{"formula": "Al2 Ga3 In1 N3 Sb3", "sg": "P31m, No. 157", "xc": "LDA", "volume per atom [A^3/atom]": 19.2}
{"formula": "N2 O3 Zr3", "sg": "Cmcm, No. 63", "xc": "PBEsol", "volume per atom [A^3/atom]": 14.1}
{"formula": "HfSn3O8", "sg": "P-4m2", "xc": "PBEsol", "volume per atom [A^3/atom]": 11.3}
{"formula": "NbMo3N4", "sg": "P-6m2", "xc": "r²SCAN", "volume per atom [A^3/atom]": 10.2}
{"formula": "Hf2 Mo1 N4 Si1", "sg": "P4mm, No. 99", "xc": "PBE", "volume per atom [A^3/atom]": 11.0}
{"formula": "Mn4 N1", "sg": "Pm-3m, No. 221", "case": "biaxially strained by +2.4% in the (111) plane", "xc": "PET-OMat-S (machine-learned potential)", "volume per atom [A^3/atom]": 10.8, "experiment": "unstrained Mn4 N1 (Pm-3m): volume = 11.57 Å³/atom (diffraction)"}
{"formula": "S1 Zr1", "sg": "P4/nmm, No. 129", "case": "biaxially strained by -1.5% in the (001) plane", "xc": "SevenNet-l3i5 (machine-learned potential)", "volume per atom [A^3/atom]": 17.9, "experiment": "unstrained S1 Zr1 (P4/nmm): volume = 19.88 Å³/atom (diffraction)"}
{"formula": "ordered CdS₀.₂₅Se₀.₇₅", "sg": "Pmmm, No. 47", "xc": "r²SCAN", "volume per atom [A^3/atom]": 22.3}
{"formula": "zinc-blende YN", "xc": "PET-MAD-S 1.6 (machine-learned potential)", "volume per atom [A^3/atom]": 18.2, "experiment": "YN (Fm-3m): volume = 14.65 Å³/atom (diffraction)"}
{"formula": "Ca1 H1 Mg1 N1", "sg": "I4₁md, No. 109", "xc": "r²SCAN", "volume per atom [A^3/atom]": 13.4}
{"formula": "γ-Co₂SiO₄", "case": "pressure: 4 GPa", "xc": "rigid-ion Morse (force field)", "volume per atom [A^3/atom]": 9.5, "experiment": "Co2SiO4 (Pnma) at ambient pressure: volume = 10.62 Å³/atom (diffraction)"}
{"formula": "ordered Ba₀.₅Ca₀.₅TiO₃", "sg": "P4/mmm, No. 123", "case": "biaxially strained by +0.75% in the (001) plane", "xc": "rigid-ion Morse (force field)", "volume per atom [A^3/atom]": 12.2}
{"formula": "O6 Pb2 Sn1 Ti1", "sg": "P4mm, No. 99", "case": "pressure: 12 GPa", "xc": "PBEsol", "volume per atom [A^3/atom]": 12.1}
{"formula": "PbTiO3", "sg": "R3m", "xc": "PET-OMat-S (machine-learned potential)", "volume per atom [A^3/atom]": 13.0, "experiment": "PbTiO3 (P4mm): volume = 12.66 Å³/atom (90 K, diffraction)"}
{"formula": "ordered Hf₀.₅Zr₀.₂₅Ti₀.₂₅O₂", "sg": "C222, No. 21", "xc": "MACE-MPA-0 (machine-learned potential)", "volume per atom [A^3/atom]": 13.8}
{"formula": "Ag3 Bi2 Ca3 P1", "sg": "P-6, No. 174", "xc": "PBEsol", "volume per atom [A^3/atom]": 23.2}